We ran HSE on TiMo5 (Cmmm, #65) and found that its heat of formation is -0.1 eV/atom.

When Fe3GaN (Cmcm, #63) is calculated with r²SCAN, the V/N is 11 Å³/atom.

We ran GGA-PBEsol on Pd4Al3Ga3 (Pm) (Pm order with 61% unlike pairs) and found that its V/N is 16 Å³/atom.

We ran rev-vdW-DF2 on PbCdSe2 (P63mc, #186) (-3% axial strain in the [11-20] direction) and found that its computed band gap Eg is 0.9 eV.

In experiments on unstrained Nb2O5 (phase not stated), the electron mass is 3 m_e (density-of-states). We ran LAK on R-Nb2O5 (C2/m, #12) (-1% (010) biaxial strain) and found that its electron band mass is 0.65 m_0.

When BaNa2GeSSe3 (P1, #1) is calculated with GGA-PBEsol, the electron band mass is 0.44 m_0.

When CoCu6 (R-3) is calculated with HISS, the N(E) within ~0.2 eV of EF is 0.227 states/eV per atom, the spin polarisation of the electronic states near the Fermi level is -3.85 % and the largest atomic spin magnetic moment is 1.981 Bohr magnetons.

When CuCNS (rhombohedral beta-CuCNS, R3m) is measured, the smallest direct gap is 3.84 eV (film, UV-vis absorption). When CuCNS (P63mc, #186) (-1.5% axial strain in the [11-20] direction) is calculated with HSE, the computed min. direct gap is 3.553 eV, the E_strain is 0.451 meV/atom and the σ (uniaxial, tension positive) is -0.489 GPa.

In experiments on unstrained CdSe (P63mc), the hole mass is 0.6 m_e. When wurtzite CdSe (P63mc) (+2.4% uniaxial strain along [1-100], other dimensions held) is calculated with optB88-vdW, the reciprocal of the direction-averaged inverse hole effective mass is 0.138 m_0, the E_strain is 3.301 meV/atom and the σ (uniaxial, tension positive) is 1.485 GPa.

We ran r²SCAN on Hf2TiGeO8 (Cmmm, #65) and found that its a is 6.542 Å, its unit-cell edge length b is 6.634 Å, its lattice constant c is 6.169 Å, its D_calc is 7.511 g/cm^3 and its mean distance to the closest neighbouring atom is 1.947 Å.

Experimentally, unstrained MgTe (phase not stated) has a band gap of 3.49 eV. We ran WC on B8 MgTe (-0.5% axial strain in the [1-100] direction) and found that its computed band gap Eg is 0.9 eV.

We ran PET-OMat-S (machine-learned potential) on NiAuAl4 (P3m1, #156) (remark: without LO-TO splitting) and found that its highest Γ-point phonon frequency is 350 cm^-1.

When Cd2SnHg3Te6 (Cm, #8) is calculated with r²SCAN, the heat of formation is -0.2 eV/atom.

When Ta5Nb2 (I4/mmm, #139) (-3% (001) biaxial strain) is calculated with r²SCAN, the E_strain is 28.87 meV/atom and the avg. in-plane stress (+ = tension) is -8.188 GPa.

We ran mBEEF on V2CoNiSi2 (P-4m2) (-1% biaxial strain in the (001) plane) (remark: doubtful) and found that its spin polarisation of the electronic states near the Fermi level is 87.00 %.

When AlSBr (R3m, #160) is calculated with rev-vdW-DF2, the heat of formation is -1.3 eV/atom.

We ran r²SCAN on ordered Na0.5Li0.5VSe1.5S0.5 (C2/m, #12) (ε_biax = +3% in the (001) plane, all other strains zero) (remark: doubtful: the gap is so narrow that the bands may be inverted) and found that its reciprocal of the direction-averaged inverse hole effective mass is 1.271 m_0.

We ran BEEF-vdW on Fe2Co7Pt3 (Cm, #8) (using the Fe2Co7Ni3 cell parameters) and found that its N(E) within ~0.4 eV of EF is 1.012 states/eV per atom, its spin polarisation of the electronic states near the Fermi level is -28.56 % and its largest atomic spin magnetic moment is 2.444 Bohr magnetons.

When CaLaIrZn (Amm2, #38) (-2.25% axial strain in the [001] direction) is calculated with r²SCAN, the V/N is 24 Å³/atom.

We ran r²SCAN on B3AlSb4 (Amm2, #38) and found that its V/N is 21 Å³/atom.

When Mg2MoN3 (C2/c, #15) is calculated with SevenNet-l3i5 (machine-learned potential), the lowest zone-centre optic mode frequency (negative when imaginary) is 93.61 cm^-1.

We ran rev-vdW-DF2 on TiMn2Te6 (P-3m1) and found that its V/N is 25 Å³/atom.

We ran SOGGA on C16H12N8O2 (P-1, #2) (remark: doubtful: it includes the strain energy of another functional's geometry) and found that its heat of formation is 0.0 eV/atom.

In the lab, unstrained Fe3Co (phase not stated) shows a saturation moment per atom of 2.5 μB (approximate peak value of Fe-Co alloys near this composition). We ran GGA-PBEsol on Fe3Co (Immm, #71) (+4.5% (010) biaxial strain) and found that its magnetic moment per atom is 2.4 μ_B/atom.